First-principles data

- Cs4PtPd intermetallic (R-3m): DFT (r2SCAN) computed smallest direct gap 1.178 eV
- lead gallium tantalum nitride Pb2GaTaN4 (P4mm): HSE06@PBE computed smallest direct gap 1.266 eV
- lead zirconium oxide Pb4ZrO6 (R-3c): DFT (PBE) computed smallest direct gap 1.523 eV
- ordered MoS0.5SeTe0.5 (P3m1), 6 GPa: PBE0 computed smallest direct gap 2.203 eV
- SiGe2N4 (P21/m), (010) plane strained biaxially by +3%, remaining dimensions unchanged: HSE06@PBE computed smallest direct gap 3.599 eV
- lanthanum yttrium niobium oxide LaYNb2O8 (I-4): AM05 computed smallest direct gap 3.874 eV
- MgZnO2 (Pmc21): DFT (r2SCAN) computed smallest direct gap 2.539 eV; vs measured: MgZnO2 (alloy, P63mc): band gap 4.5 eV (film)
- bismuth thiobromide (BiSBr) (Pmmn): vdW-DF computed smallest direct gap 1.587 eV; vs measured: BiSBr (Pnma): smallest direct gap 2.03 eV (film, photothermal deflection spectroscopy)
- Mg2SSe (P-4m2), +0.5% uniaxial strain along [110]: GLLB-SC computed smallest direct gap 5.385 eV
- InB2P3 (R3): HSE06@PBE computed smallest direct gap 1.409 eV
- Li2TaSbO6 (R3), at 6 GPa: HSE06@PBE computed smallest direct gap 5.323 eV
- ordered Hf0.5Zr0.5O2 (P-4m2), [001] axis strained uniaxially by +1.2%: HSE06@PBE computed smallest direct gap 6.428 eV
- Se2S (C2), (001) plane strained biaxially by -3%, remaining dimensions unchanged: PBE+D3(BJ) computed smallest direct gap 0.864 eV
- InGaAl2N4 (I-4), at 10 GPa: GW (G0W0@PBE) computed smallest direct gap 3.653 eV
- Cd2MgSe3 (I-4m2): DFT (PBE) computed smallest direct gap 1.091 eV
- potassium sodium chloride K2NaCl3 (P-3m1), +1.2% isotropic strain within the (0001) plane: WC computed smallest direct gap 4.822 eV